Experimentally, HfC (Fm-3m) at ambient pressure has a Poisson's ratio of 0.18 (298 K). Experimentally, HfC (NaCl type, Fm-3m) at ambient pressure has a Debye temperature of 552 K (from elastic constants). rock-salt HfC [#225] (under 3 GPa) was studied in DFT-PBEsol, where its VRH Poisson's ratio equals 0.206, its longitudinal acoustic velocity (polycrystalline average) equals 6.371 km/s, its isotropic aggregate VS equals 3.876 km/s and its Debye temperature from elastic constants equals 554.4 K.
SrCr3Fe4O12 [Im-3] was studied in DFT (r2SCAN), where its net magnetic moment μ equals 0.50 Bohr magnetons per atom.
Within DFT (r2SCAN), soda niter (NaNO₃) (under uniaxial strain of +0.5% in the [11-20] direction) (remark: doubtful) is found to have a directionally averaged hole effective mass (harmonic mean) of 6.846 m_0.
CsInHf₂O₆ (cesium indium hafnium oxide) [#123] (under 9 GPa) was studied in DFT-PBE (remark: doubtful), where its directionally averaged hole effective mass (harmonic mean) equals 2.171 m_0.
Hf2ZrMoO8 [Amm2] was studied in TPSS, where its directionally averaged hole effective mass (harmonic mean) equals 1.762 m_0 and its largest local spin magnetic moment μ_spin equals 1.712 Bohr magnetons.
MnCo3PbGa3 [R3] (+1% biaxial strain in the (0001) plane) was studied in PW91 (remark: doubtful), where its density of states within about 0.2 eV of the Fermi energy equals 0.476 states/eV per atom and its DOS spin polarization near EF equals -15.46 %.
IrSnO4 [Cmmm] (+3% biaxial strain in the (100) plane, other dimensions held) was studied in DFT-PBE, where its net magnetic moment μ equals 0.10 Bohr magnetons per atom.
Ta₄VCN₄ [#8] (under uniaxial strain of +1.5% in the [001] direction) was studied in DFT (r2SCAN), where its a-axis length equals 12.38 Å, its cell parameter along the b axis equals 2.924 Å, its cell parameter along the c axis equals 5.904 Å, its density equals 13.16 g/cm3, its mean NN distance equals 2.178 Å and its minimum distance from C to its nearest neighbors equals 2.177 Å.
In the lab, Sb (R-3m) at ambient pressure shows a highest zone-centre phonon of 155.8 cm⁻¹ (single crystal, 7 K, femtosecond pump-probe reflectivity). A7 Sb (under 1.5 GPa) was studied in SevenNet-l3i5 (machine-learned potential) (remark: without LO-TO splitting), where its highest optical phonon frequency at Γ equals 144 cm-1.
In₂GaAlS₆ (indium gallium aluminum sulfide) [#8] was studied in SevenNet-0 (machine-learned potential) (remark: without LO-TO splitting), where its highest optical phonon frequency at Γ equals 383 cm-1.
Within MACE-MPA-0+D3(BJ) (machine-learned potential), α-MgCl₂ [#166] (under biaxial strain of +2.4% in the (0001) plane) is found to have a strain-induced change in total energy of 7.092 meV/atom and a mean in-plane stress σ∥ (positive = tensile) of 2.055 GPa.
Within DFT-PBE, Ru₃Ni intermetallic [#47] is found to have a density of states within about 0.2 eV of the Fermi energy of 1.211 states/eV per atom and an average electron speed at the Fermi level of 3.774 10⁵ m/s.